First-principles data

Within PET-OMat-S (machine-learned potential), tetragonal ordered In0.25Al0.75P (P-4m2, tetragonal) is found to have a formation enthalpy of -0.52 eV atom⁻¹.

rutile-type RuO2 was studied in DFT-LDA, where its frequency of the lowest Γ-point optical mode (negative values denote imaginary frequencies) equals 168.8 cm^-1.

sinoite (Si2N2O) (+1% uniaxial strain along [010]) was studied in DFT (PBEsol), where its frequency of the lowest Γ-point optical mode (negative values denote imaginary frequencies) equals 171.1 cm^-1, its average lattice thermal conductivity at 300 K equals 75.61 W/(m·K) and its average κ_L at 300 K (isotopically pure) equals 76.73 W/(m·K).

Experiment gives unstrained GaN (P63mc) a volume of 11.52 Å³/atom (diffraction). wurtzite GaN (P63mc) (-1.5% biaxial strain in the (0001) plane) was studied in DFT (PBEsol), where its average volume per atom equals 11.1 Å3/atom.